Computed values

## CeCoNiSb2 in P4/nmm
SevenNet-l3i5 (machine-learned potential) results
lowest zone-center optical phonon frequency (negative if imaginary): -49.34 cm-1

## davemaoite (CaSiO3) in Pm-3m, -3% uniaxial strain along [001]
rigid-ion Morse (force field) results
volume per atom: 9.6 Å³/atom
experiment: unstrained CaSiO3 (P-1): volume 13.23 Å³/atom (diffraction)